Calculated properties

zinc-blende ZnSe by DFT-HSE06 -> calculated smallest direct gap 2.495 eV [measured: band gap = 2.82 eV (zincblende, 0 K)]
MgZnO2 [P-4m2], +1.6% biaxial strain in the (100) plane, other dimensions held by HSE06@PBE -> calculated smallest direct gap 3.582 eV [measured: MgZnO2 (alloy, P63mc): band gap = 4.5 eV (film)]
B2AsSb [R3m], (11-20) biaxial strain, ε = +4.5% by HSE06@PBE -> calculated smallest direct gap 1.473 eV
SrMg2Sb2 [P-3m1] by r²SCAN0 -> calculated smallest direct gap 3.229 eV
zinc-blende GaAs [F-43m], at 8 GPa by DFT-r2SCAN -> calculated smallest direct gap 1.678 eV [measured: GaAs (F-43m) at ambient pressure: band gap = 1.43 eV (bulk)]
zinc-blende cadmium(II) telluride, pressure: 2 GPa by PBEsol0 -> calculated smallest direct gap 2.178 eV [measured: CdTe (F-43m) at ambient pressure: band gap = 1.5 eV (bulk)]
MgGeN2 (magnesium germanium nitride) [P3m1] by DFT-r2SCAN -> calculated smallest direct gap 0.575 eV [measured: MgGeN2 (Pna21): band gap = 4.28 eV (film, optical transmittance)]
CaGaSiH [P3m1], +3% biaxial (0001) strain at constant perpendicular cell length by DFT-HSE06 -> calculated smallest direct gap 1.556 eV